SnCd3Se4 (I4/mmm), -3% (001) biaxial strain by PBEsol -> calculated bandgap energy 0.00 eV
MgGa2SSe3 (P1), -1% [001] uniaxial strain by HSE06 -> calculated bandgap energy 3.09 eV
Cs2HgSe2 (C2/m) by PBEsol+D3 -> calculated bandgap energy 1.63 eV; vs measured: Cs2HgSe2 (Pbam): optical gap 3.0 eV (at an unstated temperature, by diffuse reflectance, on a powder)
RbCdCl2Br (P4/mmm), +2% axial strain along [001] at fixed cross-section by HSE06 -> calculated bandgap energy 2.63 eV